Within r2SCAN meta-GGA, Ga2SnO4 [Ama2, No. 40] (without spin polarization) is found to have an average volume per atom of 14.8 Å^3/atom.

Within DFT (PBEsol), Li2PtO2 [Immm, No. 71] is found to have a density of 7.71 g cm⁻³.

Within r²SCAN+D4 with independent particles and HSE06's gap, GaTeCl [Pca21, No. 29] is found to have an Abbe coefficient of 11.5.

Within r²SCAN+rVV10, dibismuth triselenide (Bi2Se3) [C2/c, No. 15] is found to have an average volume per atom of 30.6 Å^3/atom. In the lab, Bi2Se3 (R-3m) shows a volume of 28.38 Å³/atom (diffraction).

Sr2TaSbO6 [C2/m, No. 12] was studied in r²SCAN, of the electrons alone, at long wavelengths, where its index of refraction (n) equals 2.370 and its optical birefringence equals 0.030.

AcTeBr [P4/nmm, No. 129] was studied in r²SCAN, quasi-harmonic to first order, where its r²SCAN orientation-averaged coefficient of linear thermal expansion at 300 K equals 15.3 ×10⁻⁶ K⁻¹, its mean α_L (r²SCAN, 300–1000 K) equals 15.5 ×10⁻⁶ K⁻¹, its mode-averaged Grüneisen parameter at 300 K calculated with the r²SCAN functional equals 1.92 and its (∂P/∂T)_V at 300 K (r2SCAN) equals 2.31 MPa/K.

CaBiS2I [C2/m, No. 12] was studied in r²SCAN+rVV10, where its magnetization M equals 0.00 Bohr magnetons per atom.

TlCrS2 [R3m, No. 160] was studied in r²SCAN+rVV10, where its highest hole effective mass in any crystal direction equals 1.40 m_e, its splitting between the top two valence bands at the VBM equals 0.86 eV, its minimum CB to CB+1 separation ΔE_min around the CBM equals 1.42 eV and its minimum splitting between the top two valence bands near the VBM equals 0.73 eV.

Within harmonic phonons (r²SCAN+U, with PBEsol+U's Born charges), Li3MoO4 [Pc] is found to have a lowest ω_opt(Γ) (r2SCAN+U, < 0 if imaginary) of 106 cm⁻¹, a r2SCAN+U maximum zone-center phonon frequency without the nonanalytic correction of 844 cm⁻¹, a lowest vibrational frequency among modes that double the unit cell (r2SCAN with Hubbard U, negative for an unstable mode) of 73 cm⁻¹, a largest imaginary phonon frequency (r2SCAN+U, reported as negative, 0 if none) of 0 cm⁻¹, an upper limit of the r²SCAN+U phonon spectrum of 874 cm⁻¹ and an average phonon frequency (r2SCAN+U) of 375 cm⁻¹.

Within G₀W₀@r²SCAN, sodium wolframate (Na2WO4) [Fd-3m, No. 227] is found to have a lowest direct r2SCAN+G0W0 bandgap of 7.87 eV and an offset of the smallest direct gap above the band gap in G0W0 starting from r2SCAN of 0.00 eV.

AcAu2 [P6/mmm] was studied in r2SCAN meta-GGA, where its average volume per atom equals 26.4 Å^3/atom.

CaIrH3 [Pm-3m, No. 221] was studied in r2SCAN meta-GGA, where its electrical resistivity at 300 K equals 2.2 μΩ-cm.

Within r²SCAN+rVV10, CdAlCl4 [C2/m, No. 12] is found to have a magnetization M of 0.00 Bohr magnetons per atom.

Tb2NiAsP [P63/mmc] was studied in r2SCAN meta-GGA, where its density equals 8.08 g cm⁻³, its decomposition energy (negative if stable) equals 30 meV atom⁻¹ and its Fermi-level density of states equals 0.22 per eV per atom.

Na5CaRh2Ge2 [P4mm, No. 99] was studied in r2SCAN meta-GGA, where its ΔH_f equals -0.38 eV per atom.

Within DFT (PBEsol), D019 Ni3Sn is found to have a magnetization M of 0.00 Bohr magnetons per atom.